1. monoclinic S1 Se1 Sn1 (space group #12): PBE+D3(BJ) V/N 24.0 Å³ per atom
2. W2TeO9 (space group P-3m1): DFT-PBEsol E_f -1.76 eV atom⁻¹
3. Na2NiAlF7 (space group Imma), +2.4% shear strain between [100] and [001]: SevenNet-0 (machine-learned potential) strain energy 0.614 meV per atom, τ 0.669 GPa
4. hexagonal sodium scandium fluoride NaScF4 (space group #174), +2% (11-20) biaxial strain, out-of-plane dimension fixed: DFT (LDA) calculated direct gap Eg,dir 5.792 eV
5. monoclinic MnFe2CoPd2 intermetallic (space group #10): PET-OMat-S (machine-learned potential) frequency of the lowest Γ-point optical mode (negative values denote imaginary frequencies) 68.90 cm-1
6. trigonal magnesium mercury zinc oxide Mg3HgZn2O6 (space group #156): MACE-MPA-0 (machine-learned potential) elastic stiffness c44 21.42 GPa
7. monoclinic Pb4 S1 Se2 Te1 (space group #12): DFT-PBEsol cell length a 14.41 Å, cell length b 4.339 Å, length of lattice vector c 7.497 Å, mass per unit volume 8.245 g/cm3, mean nearest-neighbor separation 3.031 Å, conventional-cell β 99.86 °
8. hexagonal titanium cobalt germanide TiCo6Ge6 (space group #191): DFT-PBE density of states within about 0.4 eV of the Fermi energy 0.826 states/eV per atom, degree of spin polarisation around EF -0.27 %, maximum atom-resolved spin moment 0.073 μB
9. Cs2LiSbBr6 (space group Amm2): DFT-PBEsol calculated band-gap energy 0.42 eV
10. K4AgAuBi2 (space group C2/m), -0.5% biaxial strain in the (100) plane: DFT (r2SCAN) hole effective mass (harmonic mean over directions) 1.276 m_0, strain energy 0.164 meV per atom, average in-plane stress (tensile positive) -0.130 GPa
11. monoclinic aluminum scandium indium nitride AlSc4InN6 (space group #12): DFT-PBEsol frequency of the lowest Γ-point optical mode (negative values denote imaginary frequencies) 145.3 cm-1
12. antifluorite Li2Se (space group #225): r2SCAN+D3(BJ) V/N 17.5 Å³ per atom; vs experiment: volume = 18.05 Å³/atom (diffraction)
13. cubic BaTiO3 (space group #221), P = 2 GPa: DFT-PBE (remark: doubtful: the differences between the cells may be largely numerical noise or rounding) hole effective mass (harmonic mean over directions) 1.138 m_0
14. Pb2BiNbO6 (space group Amm2): optB86b-vdW calculated direct gap Eg,dir 1.917 eV
15. B2 CsCl, (001) in-plane biaxial strain of +1.5%: DFT-PBEsol V/N 34.5 Å³ per atom; vs experiment: unstrained CsCl (Pm-3m): volume = 34.84 Å³/atom (diffraction)
16. magnesium zinc bromide MgZnBr4, 2D sheet: DFT-PBEsol E_f -1.30 eV atom⁻¹
17. zinc-blende MgTe: DFT-PBE V/N 34.4 Å³ per atom; vs experiment: MgTe (P63mc): volume = 33.00 Å³/atom (diffraction)
18. Fe3Co (space group Cmmm), +0.8% uniaxial strain along [100]: WC total magnetic moment per atom 2.16 Bohr magnetons per atom; vs experiment: unstrained Fe0.75Co0.25 (alloy, Im-3m): saturation moment per atom = 2.45 μB (magnetization)
19. antiperovskite La3InN (space group #221): DFT (r2SCAN) density of states within about 0.2 eV of the Fermi energy 0.434 states/eV per atom
20. rhombohedral hafnium titanium nitride Hf3Ti2N5 (space group #166), -0.5% axial strain in the [11-20] direction: MACE-MPA-0 (machine-learned potential) strain energy 0.290 meV per atom, σ_uniaxial (tensile > 0) -1.714 GPa
21. hexagonal C2 Cr1 N2 Nb3 (space group #187): DFT-PBE (remark: not the ground state) V/N 10.5 Å³ per atom
22. tetragonal cobalt nickel silicide CoNiSi4 (space group #123), P = 6 GPa: DFT (r2SCAN) density of states within about 0.2 eV of the Fermi energy 0.167 states/eV per atom
23. cadmium tin oxide CdSn3O4, 2D sheet, constrained to the MgSn3O4 lattice: HSE06@PBE calculated band-gap energy 2.11 eV
24. antifluorite Li2O, (001) in-plane biaxial strain of +3.6%: DFT-PBEsol static relative permittivity 8.5; vs experiment: unstrained Li2O (Fm-3m): static permittivity = 6 (at 7-15 GHz, before irradiation, microwave cavity perturbation)
25. Ga3AlIn2N6 (space group P31m), +1.5% uniaxial strain along [1-100]: mBJ hole effective mass (harmonic mean over directions) 0.590 m_0
26. VO2 (space group I41/amd): DFT-PBE mass per unit volume 4.163 g/cm3, mean nearest-neighbor separation 1.925 Å, cell length a 3.769 Å, length of lattice vector c 9.315 Å, average nearest-neighbor distance at the 6-coordinate V site 1.929 Å; vs experiment: VO2 (P21/c): density = 4.65 g/cm³
27. Mo2 Nb1 S5 Se3 W1, 2D sheet, in-plane strain: -1%, biaxial: GFN1-xTB (tight binding) calculated band-gap energy 0.00 eV
28. layered hexagonal ScN: WC V/N 13.1 Å³ per atom; vs experiment: ScN (Fm-3m): volume = 11.46 Å³/atom (diffraction)
29. monoclinic tantalum niobium bromide Ta3Nb3Br16 (space group #8): DFT (LDA) (remark: doubtful: it includes the strain energy of another functional's geometry) E_f -1.26 eV atom⁻¹
30. mullite-type Bi2Al4O9, (001) in-plane biaxial strain of +1%: DFT-PBE (remark: doubtful) hole effective mass (harmonic mean over directions) 2.188 m_0
31. brucite-type H2CdO2: HSE06@PBE calculated direct gap Eg,dir 3.641 eV
32. Pt2Mo-type VNi2 (space group Immm), -2% uniaxial strain along [100]: DFT-PBEsol frequency of the lowest Γ-point optical mode (negative values denote imaginary frequencies) 187.9 cm-1